First-principles data

palladium diarsenide (PdAs2) in Pa-3, (001) facet, 6.1 Å film
functional: GGA-PBE
remark: doubtful: the gap is so narrow that the bands may be crossed or inverted
computed Eg^dir: 0.271 eV

germanium telluride (GeTe), (11-20) film, about 13 Å thick, with Cd for the outermost Ge
functional: GGA-PBE
computed Eg^dir: 0.927 eV

Al2As2GaP in P3m1, (11-20) facet, 4.0 Å film
functional: GGA-PBEsol
computed Eg^dir: 1.958 eV

ordered In0.5Ga0.5As in P3m1, (11-20) facet, 10.3 Å film
functional: r²SCAN
computed Eg^dir: 1.253 eV
lab value: bulk In0.5Ga0.5As (alloy, F-43m): band gap = 0.75 eV

S2SnZn in R3m, sheet, 4 layers
functional: GLLB-SC
computed Eg^dir: 2.165 eV

Zn2GeP2Cl2 in C2, sheet, 2 layers
functional: HSE06@PBE
computed Eg^dir: 0.776 eV

chalcopyrite magnesium silicon arsenide in I-42d
functional: HSEsol
computed Eg^dir: 1.716 eV
lab value: band gap = 1.83 eV

CuPt-ordered InGaP2 in R3m, (11-20) surface, 6.1 Å film
functional: GGA-PBEsol
computed Eg^dir: 0.730 eV
lab value: bulk Ga0.5In0.5P (CuPt-ordered, R3m): band gap = 1.85 eV (298 K, ordered alloy, smallest gap observed)

cubic zinc selenide, (110) facet, 8.0 Å film
functional: HSE06@PBE
computed Eg^dir: 2.869 eV
lab value: bulk ZnSe (F-43m): band gap = 2.67 eV (300 K, direct)

rock-salt LiCl in Fm-3m, (110) surface, 7.2 Å film
functional: HSE06+D3(BJ)
computed Eg^dir: 6.388 eV
lab value: bulk LiCl (Fm-3m): band gap = 9.5 eV (approximate, exciton absorption not clearly separated, optical absorption)

Ag2AlInSe4 in I-4, (100) facet, 12.0 Å film
functional: GGA-PBEsol
computed Eg^dir: 0.634 eV

2H-SnS2 in P-3m1, sheet, 2 layers
functional: HSE06@PBE
computed Eg^dir: 2.530 eV
lab value: bulk SnS2 (CdI2 type (C6), P-3m1): smallest direct gap = 2.88 eV (direct transition, optical absorption)

As4Sr3 in Fdd2, (010) facet, 13.3 Å film
functional: HSE06@PBE
computed Eg^dir: 1.291 eV

Zn5S4Se in R3m, (11-20) surface, 7.7 Å film
functional: optB88-vdW
computed Eg^dir: 2.413 eV

hexagonal sodium bismuthide in P63/mmc, (0001) facet, 14.4 Å film
functional: HSE
computed Eg^dir: 0.458 eV
lab value: Na3Bi (P63/mmc): band gap = 0.36 eV (film, 1 layer, 5 K, scanning tunnelling spectroscopy)

MoS3SeW in Cm, sheet, 1 layer
functional: HSE06@PBE
computed Eg^dir: 2.150 eV

γ-CuI in F-43m, (110) surface, 10.6 Å film
functional: GGA-PBEsol
computed Eg^dir: 1.554 eV
lab value: bulk CuI (sphalerite, F-43m): band gap = 2.95 eV (298 K, direct)

sodium thiophosphate (Na3PS4), (001) film, about 14 Å thick (on the ordered crystal's own axes)
functional: HSE06@PBE
computed Eg^dir: 3.563 eV

ordered W0.5Mo0.5O3 in Pmn21
functional: rev-vdW-DF2
computed Eg^dir: 2.172 eV

wurtzite AlN in P63mc
functional: r2SCAN+rVV10
computed Eg^dir: 4.818 eV
lab value: band gap = 6.2 eV (wurtzite, 298 K)

magnesium germanium nitride (MgGeN2) in P3m1, (11-20) facet, 6.5 Å film
functional: HSE06@PBE
computed Eg^dir: 2.148 eV
lab value: MgGeN2 (Pna21): band gap = 4.28 eV (film, optical transmittance)

zabuyelite (Li2CO3) in C2/c
functional: r²SCAN
computed Eg^dir: 5.835 eV
lab value: optical gap = 7.5 eV (roughly, between 7.1 and 7.6 eV by the onset's assumed shape, at 295 K, by reflection electron energy loss spectroscopy)

cubic double perovskite Ba2CaMoO6
functional: PBE0@PBE
computed Eg^dir: 4.695 eV

SnTe3Zn in R3m, (11-20) facet, 4.2 Å film
functional: GGA-PBEsol
computed Eg^dir: 0.987 eV